Calculated properties

With WC, we obtain for a 2D sheet of GeSb2Te4 (GST-124) (in-plane strain: +2%, biaxial) (remark: doubtful: the gap is so narrow that the bands may be crossed or inverted) a calculated minimum direct energy gap of 0.383 eV.
With MACE-MPA-0 (machine-learned potential), we obtain for TiAl2BaO6 in P4/mmm a V/N of 11 Å³ per atom.
Calculations on Pb2Tl in P6/mmm with r²SCAN (remark: doubtful) yield an average v_F of 10.34 10⁵ m/s.
Calculations on SnSb2Se2Te2 in R3m with rev-vdW-DF2 yield a V/N of 30 Å³ per atom.
With SevenNet-l3i5 (machine-learned potential), we obtain for Au3Li in Pm-3m (same cell size and shape as NiAu3) a bulk elastic modulus of 120 GPa.
With MACE-MPA-0+D3(BJ) (machine-learned potential), we obtain for HfSSe in P3m1 (-4.5% strain along [0001], no Poisson relaxation) (remark: without LO-TO splitting) a highest phonon wavenumber at q = 0 (without LO–TO splitting) of 315 cm^-1.
Calculations on hcp elemental iron with EAM (force field) yield an elastic stiffness coefficient c44 of 29.86 GPa.
Calculations on Zr3Ge3N8 in R-3m with PET-OMat-S (machine-learned potential) yield a bulk elastic modulus of 178 GPa.
Calculations on SnTiS4 in P3m1 with GGA-PBEsol (remark: doubtful: it includes the strain energy of another functional's geometry) yield a heat of formation of -0.9 eV/atom.
With HSE06@PBE, we obtain for a sheet of Pb2SSe (+2% uniaxial strain in its plane, at right angles to a shortest lattice vector, other dimensions held) a calculated band gap E_g of 1.9 eV.
Calculations on Zn3Gd in Pmmm with GGA-PBE (remark: not the ground state) yield a calculated band gap E_g of 0.0 eV.
With r²SCAN, we obtain for hexagonal tungsten monocarbide in P-6m2 (sheared by +1.2% between the [1-100] and [11-20] axes) a lowest Γ-point phonon frequency excluding acoustic modes (imaginary reported as negative) of 568.6 cm^-1.
Calculations on InAgAsCl in P3m1 (-1% (0001) biaxial strain) with GGA-PBEsol yield a V/N of 27 Å³ per atom.
Calculations on ordered HgS0.5Se0.5 in P3m1 with GGA-PBE yield a lowest Γ-point phonon frequency excluding acoustic modes (imaginary reported as negative) of 22.41 cm^-1.
With PW91, we obtain for cubic cesium lead tribromide a reciprocal of the direction-averaged inverse hole effective mass of 0.182 m_e. Measurements on CsPbBr3 (Pnma) find a hole mass of 0.26 m_e (angle-resolved photoelectron spectroscopy).
With WC, we obtain for B2 AgZn a density of electronic states g(E) within roughly 0.2 eV on either side of the Fermi level of 0.236 states/eV per atom, an average v_F of 14.35 10⁵ m/s, a polycrystalline shear modulus in the Voigt-Reuss-Hill approximation of 32.62 GPa, a Hill Young's modulus E_H of 90.10 GPa, an elastic stiffness coefficient c11 of 133.9 GPa and an elastic stiffness coefficient c12 of 122.7 GPa. In experiments on it, the C11 is 101.9 GPa (ultrasonic pulse-echo data of Matsuo 1980).
Calculations on Ga2InSb2As in P3m1 (-0.5% (11-20) biaxial strain) with GGA-PBEsol yield a density of electronic states g(E) within roughly 0.2 eV on either side of the Fermi level of 0.082 states/eV per atom, a strain energy of 0.476 meV/atom and an average in-plane stress (σ_xx + σ_yy)/2 (tensile > 0) of -0.499 GPa.
With GGA-PBE, we obtain for NiPtV in C2/c (remark: doubtful: it includes the strain energy of another functional's geometry) a heat of formation of -0.4 eV/atom.
Calculations on ordered InAs0.5Sb0.5 in C222 (uniaxial strain ε = -1.5% along [100]) with GGA-PBE yield a density of electronic states g(E) within roughly 0.2 eV on either side of the Fermi level of 0.419 states/eV per atom, a strain energy of 1.226 meV/atom and a uniaxial normal stress (compression negative) of -0.847 GPa.
With GGA-PBE, we obtain for Si2CGe in P-4m2 a V/N of 15 Å³ per atom.
With PBE+D3(BJ), we obtain for VBiSe4 in P-6m2 (sheared by +3% between the [11-20] and [0001] axes) a mean NN distance of 2.712 angstrom, a smallest first-neighbour distance of bismuth of 2.883 angstrom and a longest center-to-vertex distance in the Bi coordination polyhedron of 2.884 angstrom.
With HSE, we obtain for Al4PAs3 in Amm2 (-2.4% biaxial strain in the (001) plane, other dimensions held) a calculated band gap E_g of 1.9 eV.
With GGA-PBEsol, we obtain for TaTiC2 in Pmmn (sheared by +3% between the [001] and [100] axes) (remark: without LO-TO splitting) a highest phonon wavenumber at q = 0 (without LO–TO splitting) of 701 cm^-1.
With PBE+D3(BJ), we obtain for VMoS3Se in P3m1 (uniaxial strain ε = -0.75% along [1-100]) a mean ε_trans of 0.150 %.
Calculations on SrHfO3 (strontium hafnium oxide) in Imma with SevenNet-l3i5 (machine-learned potential) yield a V/N of 14 Å³ per atom.
Calculations on GaFe2PrP in I4mm with LDA (remark: doubtful) yield a lattice constant a of 3.931 angstrom, a lattice parameter c of 9.802 angstrom, a mass per unit volume of 7.745 g/cm^3 and a mean NN distance of 2.376 angstrom.
With r²SCAN, we obtain for a 2D sheet of ordered AlSe0.5S0.5 a calculated minimum direct energy gap of 2.443 eV.
With r²SCAN+D3(BJ), we obtain for La5Si3 in I4/mcm (sheared by +3.6% between the [100] and [001] axes) a density of electronic states g(E) within roughly 0.4 eV on either side of the Fermi level of 0.882 states/eV per atom, a strain energy of 3.282 meV/atom and a shear component of the stress tensor of 1.066 GPa.
Calculations on Ga2AlIn3S3Se3 in Cm with rVV10 yield a m_e* of 0.11 m_e.
With HSE, we obtain for InN in F-43m a calculated band gap E_g of 0.4 eV. Experiment gives it a band gap of 0.61 eV (zincblende, direct).
With GGA-PBEsol, we obtain for IrSi2 in Fm-3m (uniaxial strain ε = +1.2% along [001]) a density of electronic states g(E) within roughly 0.2 eV on either side of the Fermi level of 0.343 states/eV per atom, an average v_F of 8.115 10⁵ m/s, a strain energy of 0.018 meV/atom and a uniaxial normal stress (compression negative) of 0.245 GPa.
With LDA, we obtain for Al2O3 (aluminium oxide) in R-3 a V/N of 9 Å³ per atom. In experiments on Al2O3 (R-3c), the volume is 8.50 Å³/atom (diffraction).